First-principles data

crystal	space group	case	method	remark	computed energy gap [eV]	experiment
YFe2Ge2(100)	#139	3.9 Å thick film	HISS	-	0.00	bulk YFe2Ge2 (I4/mmm): band gap 0 eV (a metal, no gap)
Pt2Au	-	(0001) film, about 14 Å thick ({111} on the underlying cubic axes), with Pd for the outermost Pt	DFT (r2SCAN)	-	0.00	-
FeCo2Al3(110)	#123	8.0 Å thick film	PBEsol+DMFT	-	0.00	-
CaPtH4(100)	#71	9.6 Å thick film	hybrid DFT (HSE06)	-	2.35	-
MnAlB	C2/m	-	HSEsol	-	0.63	-
RhAsTe(001)	#198	6.2 Å thick film	HSEsol	-	0.77	-
orthorhombic bismuth orthovanadate	-	-	DFT (r2SCAN)	-	2.72	-
RhGaSe3	P21/m	-	sX-LDA	doubtful: differences from other cells or methods may come from unequal k-meshes, smearings or other settings	1.37	-
KMnSbI6	P312	(11-20) surface, 7.6 Å film	hybrid DFT (HSE06)	-	3.24	-
SrSiAs2	I-42d	(110) surface, 10.1 Å film	GW (G₀W₀@r2SCAN)	-	2.36	-
InBiSb2Ga2Te9	#8	-	DFT (LDA)	-	0.00	-
IrGaAl4(010)	#141	10.5 Å thick film	DFT (r2SCAN)	-	0.00	-
MgGa2O4 (magnesium gallate)	#160	-	GW (G₀W₀@HSE06)	-	5.38	-
MgNb2Ir2	P4/mbm	-	hybrid DFT (HSE06)	-	0.00	-
SrMgPtGa2	Imm2	-	DFT-PBEsol	-	0.00	-
Sb6S4Te5	C2/m	sheet, 2 layers	HSE06+D3	-	0.91	-